{"formula": "rhombohedral Al3CoTa2", "sg": "R-3m", "xc": "GGA-PBEsol", "atomic volume [Å³ per atom]": 14.4}
{"formula": "tetragonal AlYO2S", "sg": "P4mm", "xc": "LAK", "calculated band-gap energy [eV]": 4.22}
{"formula": "monoclinic V2CdTe4", "sg": "C2/m", "xc": "r²SCAN", "remark": "without LO-TO splitting", "highest phonon wavenumber at q = 0 (without LO–TO splitting) [1/cm]": 247}
{"formula": "CsTaN2", "sg": "I-42d", "xc": "r²SCAN", "formation energy [eV/atom]": -1.16}
{"formula": "rhombohedral Al3CuTi2", "sg": "R-3m", "case": "(11-20) biaxial strain, ε = +0.75%", "xc": "HSE", "remark": "without LO-TO splitting", "highest phonon wavenumber at q = 0 (without LO–TO splitting) [1/cm]": 518}
{"formula": "tetragonal VTiGe", "sg": "I4/mmm", "case": "under uniaxial strain of -0.5% in the [100] direction", "xc": "GGA-PBEsol", "remark": "without LO-TO splitting", "highest phonon wavenumber at q = 0 (without LO–TO splitting) [1/cm]": 327}
{"formula": "rhombohedral SnMg2SiO6", "sg": "R3", "xc": "GGA-PBEsol", "birefringence Δn (ne − no)": -0.107}
{"formula": "In2GaAlP4", "sg": "Pm", "case": "-3% uniaxial strain along [010], other dimensions held", "xc": "GFN1-xTB (tight binding)", "strain energy Es [meV atom⁻¹]": 8.114, "σ_uniaxial (tensile > 0) [GPa]": -3.725}
{"formula": "orthorhombic Al7GaN8", "sg": "Cmmm", "xc": "r²SCAN", "remark": "without LO-TO splitting", "highest phonon wavenumber at q = 0 (without LO–TO splitting) [1/cm]": 799}
{"formula": "Nb3VSn2", "sg": "Amm2", "case": "on the lattice of HfNb3Sn2", "xc": "GGA-PBEsol", "lowest zone-center optical phonon frequency (negative if imaginary) [1/cm]": 95.79}
{"formula": "Mg2CdHgTe4", "sg": "Pm", "xc": "GGA-PBEsol", "lowest zone-center optical phonon frequency (negative if imaginary) [1/cm]": 20.82}
{"formula": "Ga2Se2S", "sg": "Cm", "xc": "rVV10", "atomic volume [Å³ per atom]": 23.3}
{"formula": "tetragonal InGeGaTe3", "sg": "I4mm", "case": "(100) biaxial strain, ε = -1%", "xc": "GGA-PBEsol", "strain energy Es [meV atom⁻¹]": 0.873, "⟨σ∥⟩ (tension positive) [GPa]": -0.520}
{"formula": "tetragonal AlInMgTe4", "sg": "I-4", "xc": "WC", "remark": "doubtful: it includes the strain energy of another functional's geometry", "formation energy [eV/atom]": -0.48}
{"formula": "trigonal Ga6N2P3As", "sg": "P3m1", "xc": "HSE", "atomic volume [Å³ per atom]": 17.6}
{"formula": "MoWRh6", "sg": "P-6m2", "xc": "r²SCAN", "mass per unit volume [g cm⁻³]": 13.29, "average nearest-neighbour interatomic distance [Å]": 2.681, "length of lattice vector a [Å]": 5.463, "cell length c [Å]": 4.340, "average distance between W and its 12 nearest neighbours [Å]": 2.707, "average distance between Mo and its 12 nearest neighbours [Å]": 2.705}
{"formula": "monoclinic Mg2Ge2PAs3", "sg": "C2", "xc": "GGA-PBEsol", "ΘD (elastic) [K]": 298.6}
{"formula": "tetragonal InSb (indium antimonide)", "sg": "P42/mnm", "xc": "PET-OMAD-S (machine-learned potential)", "atomic volume [Å³ per atom]": 36.6, "experiment": "InSb (F-43m): volume 34.12 Å³/atom (diffraction)"}
{"formula": "trigonal HgLiSBr", "sg": "P3m1", "xc": "DFT-LDA", "lowest zone-center optical phonon frequency (negative if imaginary) [1/cm]": 33.06}
{"formula": "orthorhombic MoW2Nb2Ta", "sg": "Cmmm", "xc": "SG4", "lowest zone-center optical phonon frequency (negative if imaginary) [1/cm]": 63.60}
{"formula": "Mg2Cd2SeTe3", "sg": "Amm2", "xc": "PET-OMat-S (machine-learned potential)", "remark": "without LO-TO splitting", "highest phonon wavenumber at q = 0 (without LO–TO splitting) [1/cm]": 263}
{"formula": "BaCaMo2O8", "sg": "I-4", "xc": "vdW-DF2", "average electron effective mass [m_e]": 2.54}
{"formula": "rhombohedral ZnMgBa6O8", "sg": "R32", "xc": "GW (G₀W₀@r2SCAN)", "calculated band-gap energy [eV]": 3.51}
{"formula": "lithium niobite (LiNbO2)", "xc": "r²SCAN", "atomic volume [Å³ per atom]": 9.5, "experiment": "volume 9.66 Å³/atom (diffraction)"}
{"formula": "CuSiAsS", "sg": "R3m", "xc": "DFT-LDA", "remark": "doubtful: the gap is so narrow that the bands may be inverted", "hole effective mass (harmonic mean over directions) [m_e]": 0.308}
{"formula": "tetragonal GaInRbCsO4", "sg": "I-4", "case": "at 9 gigapascals", "xc": "r²SCAN", "remark": "doubtful: two programs disagree under PBEsol", "birefringence Δn (ne − no)": -0.059}
{"formula": "tetragonal SnIr2Y", "sg": "I4/mmm", "xc": "HSE", "single-crystal elastic constant C13 [GPa]": 126.3, "single-crystal elastic constant C33 [GPa]": 288.8, "single-crystal elastic constant C44 [GPa]": 85.07, "VRH Poisson's ratio": 0.294, "longitudinal acoustic velocity (polycrystalline average) [km/s]": 4.612, "speed of sound (shear waves, polycrystal) [km/s]": 2.492}
{"formula": "Mo3W5", "sg": "Cmmm", "case": "on the lattice of Ta3W5", "xc": "HISS", "near-Fermi-level density of states (DOS, window half-width ≈ 0.2 eV) [states/eV per atom]": 0.339}
{"formula": "tetragonal Ir2Ti2Ba", "sg": "I4/mmm", "xc": "PET-OMat-S (machine-learned potential)", "remark": "without LO-TO splitting", "highest phonon wavenumber at q = 0 (without LO–TO splitting) [1/cm]": 274}
{"formula": "orthorhombic Cd3S2Se", "sg": "Immm", "xc": "HSE", "atomic volume [Å³ per atom]": 21.2}
{"formula": "α-lithium iodate", "case": "(0001) biaxial strain, ε = -0.8%", "xc": "M06-2X", "calculated min. direct gap [eV]": 8.428}
{"formula": "tetragonal In2Mg2Ba", "sg": "I4/mmm", "xc": "HSE", "near-Fermi-level density of states (DOS, window half-width ≈ 0.2 eV) [states/eV per atom]": 0.451}